* tetragonal Ir2RhCo4Ni (No. 123), neutral rhodium-on-nickel antisite defect (Rh_Ni), supercell size: 32 atoms: PBEsol mean outward NN displacement Δr around the defect 0.025 Å, maximum displacement of a host atom from its unrelaxed position 0.033 Å
* trigonal RuCu3Al6 (No. 156), cadmium atom occupying an aluminum lattice site (Cd_Al) (site 1 of 6), 1/18 substitution: PET-OMAD-S (machine-learned potential) substitution energy 0.7 eV
* alpha-Cu3V2O8 (P-1): PBEsol (remark: doubtful: a reported test of magnetic order or of stability may not show what is said of it) net magnetization 0.1 μ_B/atom
* tetragonal Ba2Au (No. 140), neutral gold vacancy (V_Au), supercell size: 24 atoms: r²SCAN+SOC near-Fermi-level density of states (DOS, window half-width ≈ 0.4 eV) 0.962 states/eV per atom
* tetragonal Ta4VGe3 (No. 140), (100) surface plane, 10.0-Å-thick slab: HSE06 (remark: doubtful: it includes the strain energy of another functional's geometry) E_surf 2.7 J/m²
* BaCoNiP2, (100) film, about 8 Å thick, with Eu for the outermost Ba: PBEsol avg. NN distance rNN 2.336 Å, out-of-plane distance between the outermost atoms 5.978 Å, distance from a substituted site to the nearest host atom in the film 2.999 Å
* Au3In4Bi3 (P3m1): HSE12 calculated VBM–CBM gap 0.0 eV
* tetragonal CaRu4Sn6 (No. 121), bismuth atom occupying a tin lattice site (Bi_Sn) (site 1 of 2), 1/18 substitution: HISS near-Fermi-level density of states (DOS, window half-width ≈ 0.4 eV) 0.362 states/eV per atom
* orthorhombic IrSbS (No. 29), (010) surface plane, 18.1-Å-thick slab: PBEsol conduction band minimum below the vacuum level 4.6 eV
* trigonal ZrPd2O6 (No. 162): PBEsol (remark: doubtful) conduction-band effective mass 0.81 mₑ
* rhombohedral Cr3Se8 (No. 148): HSE06 maximum local spin moment 2.991 μ_B
* monoclinic As2O3 (No. 5): rev-vdW-DF2 bulk modulus 16 GPa; vs measured: As2O3 (P21/c): bulk modulus 15.4 GPa (fitted together with its high-pressure forms, by compression)
* monoclinic SnGe5C2 (No. 8), nitrogen atom occupying a carbon lattice site (N_C) (next to 2 Ge and 2 Sn), 1/8 substitution: r²SCAN substitution energy -0.2 eV
* orthorhombic TlNiO3 (No. 62), (001) surface plane, 5.2-Å-thick slab: r²SCAN avg. NN distance rNN 1.945 Å, film thickness measured between the outermost atomic centers 4.355 Å, minimum atomic pair distance r_min 1.839 Å
* hexagonal Mg2Cu3P (No. 194): PET-OMat-S (machine-learned potential) enthalpy of formation -0.2 eV per atom
* tetragonal CaMg4Au2 (No. 136): r²SCAN near-Fermi-level density of states (DOS, window half-width ≈ 0.4 eV) 0.382 states/eV per atom
* orthorhombic In2Al3P3As2 (No. 44): PBEsol conduction-band effective mass 0.16 mₑ
* triclinic Mo2ZnO4 (No. 2), neutral molybdenum vacancy (V_Mo) (site 2 of 2), supercell size: 42 atoms: r²SCAN+SOC near-Fermi-level density of states (DOS, window half-width ≈ 0.4 eV) 0.245 states/eV per atom
* tetragonal HfTi2Al4 (No. 139), (101) surface plane, 4.1-Å-thick slab: r²SCAN avg. NN distance rNN 2.638 Å, film thickness measured between the outermost atomic centers 2.375 Å
* tetragonal AgCd2GaSe4 (No. 121): HSE06 calculated width of the largest electronic gap close to EF 1.409 eV, calculated electronic gap between occupied and empty levels 1.409 eV; vs measured: AgCd2GaSe4 (phase not stated): band gap 1.7 eV (293 K, approximate value)
* Cs2SrMnBr6 (P-3m1), neutral Mn interstitial, 30-atom cell: r²SCAN M_tot per cell 18 μ_B, maximum local spin moment 4.603 μ_B
* rhombohedral Na3InCl6 (No. 146), magnesium atom occupying a sodium lattice site (Mg_Na) (site 3 of 3), 1/9 substitution: r²SCAN M_tot per cell 1 μ_B, maximum local spin moment 0.423 μ_B
* orthorhombic InAlS2Se (No. 36), 2D sheet, 2L: GW (G0W0 from PBE) calculated VBM–CBM gap 3.2 eV
* monoclinic SrCaPb2Te4 (No. 10), neutral copper in an interstitial position (Cu_i), 32-atom supercell, referenced to the pure elements: AM05 (remark: doubtful: it includes the strain energy of another functional's geometry) E_f 1.6 eV